Calculations on HfZrCN (space group R3m) with r²SCAN yield a formation energy of -1.62 eV/atom.
With LAK, we obtain for Co3NiCu3In (space group P-6m2) (remark: doubtful: it includes the strain energy of another functional's geometry) a formation energy of 0.24 eV/atom.
Calculations on Ru2Ni (space group P-3m1) with rSCAN (remark: doubtful: it includes the strain energy of another functional's geometry) yield a formation energy of 0.17 eV/atom.
With revTPSS, we obtain for copper antimony disulphide (space group R3m, No. 160) (remark: doubtful: it includes the strain energy of another functional's geometry) a formation energy of 0.05 eV/atom. Measurements on CuSbS2 (Pnma) find a formation enthalpy of -127 kJ/mol (at 298 K, by electromotive force measurements).
Calculations on Pb2Se2SnTe (space group P-3m1, No. 164) with GGA-PBEsol yield a formation energy of -0.44 eV/atom.
With PET-OMat-S (machine-learned potential), we obtain for CuGaSSe (space group Cc, No. 9) a formation energy of -0.52 eV/atom.
Calculations on ClPZn2 (space group P3m1, No. 156) with MACE-MPA-0+D3(BJ) (machine-learned potential) yield a formation energy of -0.47 eV/atom.
With MACE-MPA-0 (machine-learned potential), we obtain for CdFeTe2 (space group P-4m2) a formation energy of -0.08 eV/atom.
With GGA-PBE, we obtain for TaVO5 (space group Pmn21) (remark: doubtful: it includes the strain energy of another functional's geometry) a formation energy of -2.59 eV/atom.
Calculations on InGaAl2O6 (space group R3) with SCAN (remark: doubtful: it includes the strain energy of another functional's geometry) yield a formation energy of -2.64 eV/atom.
Calculations on TiV2NbO8 (space group Immm) with r²SCAN (remark: doubtful: it includes the strain energy of another functional's geometry) yield a formation energy of -2.92 eV/atom.
With WC, we obtain for BiInPd4Y4 (space group P4/m, No. 83) (remark: doubtful: it includes the strain energy of another functional's geometry) a formation energy of -0.90 eV/atom.
Calculations on Ga2In2P3Sb (space group Pm, No. 6) with GGA-PBEsol yield a formation energy of -0.20 eV/atom.
With PW91, we obtain for mercury(II) sulfate (space group Pmn2_1, No. 31) (remark: doubtful: it includes the strain energy of another functional's geometry) a formation energy of -1.06 eV/atom. In experiments on it, the formation enthalpy is -707.4 kJ/mol, or -1.222 eV/atom (powder, standard thermochemical table).
Calculations on Pb6SSe2Te3 (space group C2/m, No. 12) with PET-OMat-S (machine-learned potential) yield a formation energy of -0.48 eV/atom.
With PW91, we obtain for delafossite CuAlO2 (space group R-3m) a formation energy of -2.11 eV/atom.
With GGA-PBE, we obtain for Cd3Cs2N2Se (space group P6/mmm, No. 191) a formation energy of 0.13 eV/atom.
Calculations on Zr3Si3N8 (space group P-6) with PET-OMAD-S+D3(BJ) (machine-learned potential) yield a formation energy of -1.25 eV/atom.
With GGA-PBE, we obtain for marcasite-type iron diselenide a formation energy of -0.36 eV/atom. When it is measured, the formation enthalpy is -108.7 kJ/mol, or -0.3755 eV/atom (powder, 298.15 K, assessed thermochemical data).
With GGA-PBE, we obtain for V6PdSi (space group Pm-3) a formation energy of -0.28 eV/atom.
With GGA-PBEsol, we obtain for B4C4LaY (space group P4/m, No. 83) a formation energy of -0.47 eV/atom.
Calculations on CN4TaTi4 (space group Imm2, No. 44) with GGA-PBEsol (remark: doubtful: it includes the strain energy of another functional's geometry) yield a formation energy of -1.61 eV/atom.
Calculations on ErTaO4 (space group I-4m2) with MACE-MPA-0 (machine-learned potential) yield a formation energy of -3.42 eV/atom.
With GGA-PBE, we obtain for AsIn5PSb3 (space group R3m, No. 160) (remark: doubtful: it includes the strain energy of another functional's geometry) a formation energy of -0.12 eV/atom.